Calculated properties

[MACE-MPA-0 (machine-learned potential)] tetragonal Pt4Pd6LiAg (#139): shear modulus (Hill average) = 52.29 GPa, Young's modulus (Hill average) = 140.7 GPa, elastic constant C11 = 193.6 GPa, elastic constant C12 = 140.1 GPa, elastic constant C13 = 127.5 GPa, elastic constant C33 = 185.6 GPa
[r²SCAN] Cd2SnSiAs4 (I-4) (remark: without LO-TO splitting): top optical phonon = 371 cm⁻¹
[HSE06] orthorhombic CaAg3Si2 (#65): density of states within about 0.2 eV of the Fermi level = 0.260 states/eV per atom
[HSE06] orthorhombic Sc2ZrS4 (#65): bulk modulus = 81 GPa
[HSE06] monoclinic V2Ga3 (#12): lowest optical phonon at the zone centre (negative if imaginary) = 120.6 cm⁻¹
[r²SCAN] trigonal ordered MoS0.5SeTe0.5 (#156): density of states within about 0.2 eV of the Fermi level = 0.382 states/eV per atom
[HSE06] trigonal Cs2RbBr3 (#164): volume = 47.2 Å³ per atom
[MS-B86bl] orthorhombic Pb2CuS3 (#71): energy of formation = -0.21 eV per atom
[MACE-MPA-0 (machine-learned potential)] hexagonal Fe3Al2Pb (#187): volume = 16.9 Å³ per atom
[PBEsol] KGaH2 (Cmcm): shear modulus (Hill average) = 12.49 GPa, Young's modulus (Hill average) = 31.25 GPa, Poisson's ratio (Hill average) = 0.251, longitudinal speed of sound in a polycrystal = 3.780 km/s, transverse speed of sound in a polycrystal = 2.180 km/s
[r²SCAN] rhombohedral ordered Sr0.5Ba0.5F2 (#166): volume = 18.0 Å³ per atom
[Stillinger-Weber (force field)] CdZnS2 (P-4m2), -0.8% uniaxial strain along [001]: volume = 22.1 Å³ per atom
[r2SCAN+rVV10] alpha-SnSe (Pnma): lattice constant a = 11.58 Å, lattice constant b = 4.124 Å, lattice constant c = 4.573 Å, density = 6.014 g/cm³, mean distance to the nearest neighbour = 2.753 Å, shortest distance from Se to its first shell of neighbours = 2.753 Å [measured: a = 11.515, b = 4.159, c = 4.451 Å (on the paper's own axes), density 6.18 g/cm³ (orthorhombic)]
[r²SCAN] tetragonal La2YCd (#123): density = 6.339 g/cm³, mean distance to the nearest neighbour = 3.498 Å, lattice constant a = 4.947 Å, lattice constant c = 5.128 Å, mean distance from the Cd site to its 12 nearest neighbours = 3.541 Å
[SevenNet-l3i5 (machine-learned potential)] monoclinic FeLa2TiO6 (#14): bulk modulus = 134 GPa
[HSE06] trigonal MgSnSeO6 (#149): calculated smallest direct gap = 3.827 eV
[HSE06+D3(BJ)] orthorhombic ordered Bi2Te1.5S1.5 (#31): calculated smallest direct gap = 1.249 eV [measured: Bi2Te1.5S1.5 (alloy, R-3m): band gap 0.2 eV (ARPES at 10-80 K)]
[vdW-DF-cx] 2H-MoTe2, sheared by +3.6% between the [11-20] and [0001] axes: lowest optical phonon at the zone centre (negative if imaginary) = 29.09 cm⁻¹
[r²SCAN] CaAl2Ge2O8 (P-3) (remark: doubtful): hole mass (harmonic mean over directions) = 5.186 m_e
[rVV10] triclinic TlHSe (#2): volume = 26.3 Å³ per atom
[PBEsol] NbW4Mo (C2/m): density of states within about 0.2 eV of the Fermi level = 0.405 states/eV per atom, shear modulus (Hill average) = 133.2 GPa, Young's modulus (Hill average) = 346.7 GPa, Poisson's ratio (Hill average) = 0.302, longitudinal speed of sound in a polycrystal = 5.395 km/s, transverse speed of sound in a polycrystal = 2.875 km/s
[r²SCAN] trigonal CdZn5S5Se (#156): hole mass (harmonic mean over directions) = 0.471 m_e
[r2SCAN+D3(BJ)] HfTiZr2S6Se2 (Cm): hole mass (harmonic mean over directions) = 0.686 m_e, highest zone-centre vibration of the computed cell = 335.2 cm⁻¹
[PBEsol] orthorhombic MgB2C2 (#58), sheared by +3.6% between the [010] and [001] axes (remark: without LO-TO splitting): top optical phonon = 1156 cm⁻¹
[HSE06] spinel Mg2GeO4: lowest optical phonon at the zone centre (negative if imaginary) = 211.3 cm⁻¹
[DD-PBE0] monoclinic Ag2PbO2 (#15), -2.4% isotropic strain within the (010) plane: calculated band gap = 2.12 eV
[r²SCAN] Ti2MoGa (P4/mmm): bulk modulus = 151 GPa
[PBEsol] orthorhombic KAuH2 (#71): calculated smallest direct gap = 1.174 eV
[GFN1-xTB (tight binding)] rhombohedral GeBi2Se4 (#166), under 0.5 GPa: lowest optical phonon at the zone centre (negative if imaginary) = -184.4 cm⁻¹
[PBEsol] rhombohedral ScGaO3 (#148) (remark: without LO-TO splitting): top optical phonon = 658 cm⁻¹
[SG4] B2 PdAl (#221), +2.4% isotropic strain within the (001) plane (remark: doubtful: the k-mesh, or the interpolation on it, may be too coarse): energy relative to the unstrained cell = 5.510 meV/atom, mean in-plane stress, positive in tension = 3.591 GPa
[HSE06] orthorhombic Ti2IrSi2 (#71): volume = 14.6 Å³ per atom